We ran r2SCAN on a sheet of Ge2SSe (P21/m) (1 layer) and found that its EA is 3.3 eV.
We ran PBE on the (11-20) face of wurtzite ZnTe (6.4 Å slab) and found that its EA is 3.5 eV. Measurements on ZnTe (zincblende, F-43m) find an electron affinity of 3.53 eV (300 K).
We ran rev-vdW-DF2 on the (11-20) surface of Al3InAsSb3 (R3m) (13.0 Å film) and found that its EA is 4.4 eV.
When the (010) face of monoclinic HfO2 (P21/c, No. 14) (5.2 Å slab) is calculated with PBE, the EA is 2.1 eV. As measured, HfO2 (phase not stated) has an electron affinity of 2.5 eV.
We ran r2SCAN on the (100) face of ordered In0.8Ga0.2Bi (I-4m2, No. 119) (4.8 Å slab) and found that its EA is 3.9 eV.
We ran PBE on the (11-20) face of SrPbF4 (R-3m, No. 166) (4.1 Å slab) and found that its EA is 1.3 eV.
When a sheet of Zr2N2ClBr (R3m) (1 layer) is calculated with HSE06 (remark: doubtful), the EA is 4.5 eV.
We ran PBE+D3(BJ) on a 2D sheet of ordered InSe0.5S0.5 (R3m, No. 160) (layer count 2) (remark: doubtful) and found that its EA is 4.9 eV.
We ran PBE+D3(BJ) on a 2D sheet of ordered InTe0.5Se0.5 (R3m, No. 160) (layer count 3) (remark: doubtful) and found that its EA is 4.3 eV.
We ran HSE06@PBE on the (010) face of Sn3Ge3SeS2Te3 (Cm, No. 8) (18.6 Å slab) and found that its EA is 3.9 eV.
When a 2D sheet of tetradymite Bi2Te2S (layer count 2) is calculated with HSEsol, the EA is 4.6 eV.
When the (10-10) face of wurtzite CdTe (P63mc, No. 186) (8.1 Å slab) is calculated with PBEsol, the EA is 4.0 eV. In experiments on CdTe (F-43m), the electron affinity is 4.28 eV.
When a 2D sheet of MoSSe (P-3m1, No. 164) (layer count 5) is calculated with PBE+D3(BJ) (remark: doubtful), the EA is 4.7 eV.
We ran PBEsol on the (0001) face of alpha-Ga2O3 (R-3c, No. 167) (6.7 Å slab) and found that its EA is 4.1 eV. Measurements on Ga2O3 (β) find an electron affinity of 4 eV (bulk).
We ran PBE on the (11-20) surface of Ga2AlP2As (P3m1) (9.8 Å film) and found that its EA is 4.4 eV.
We ran HSE06@PBE on the (010) face of BaGa2As2 (P21/c, No. 14) (20.2 Å slab) and found that its EA is 3.4 eV.
We ran HSE06 on the (001) surface of pyrite-type RuS2 (Pa-3) (5.6 Å film) and found that its EA is 3.7 eV.
When the (010) surface of Ca2PbO4 (Pbam) (5.0 Å film) is calculated with PBE, the EA is 3.3 eV.
We ran LAK on a sheet of GeSb2Se2Te2 (R3m) (1 layer) (remark: doubtful) and found that its EA is 4.9 eV.
We ran PBE0@PBE on the (111) face of vacancy-ordered double perovskite Cs2PbCl6 (18.8 Å slab) and found that its EA is 5.0 eV.
When substitutional Sb on the S site (3-fold site) in a sheet of Bi2S3 (1 of 18 replaced) is calculated with LDA (remark: doubtful), the EA is 5.3 eV.
When the (010) face of Al3PAs2 (Cc, No. 9) (17.9 Å slab) is calculated with revPBE, the EA is 4.4 eV.
When the (11-20) face of GeSi2 (P3m1, No. 156) (5.9 Å film with H-terminated surfaces) is calculated with LDA, the EA is 3.1 eV.
When the (100) face of ordered Mg0.2Hg0.8Te (I-4m2, No. 119) (6.9 Å slab) is calculated with r²SCAN+rVV10, the EA is 4.1 eV.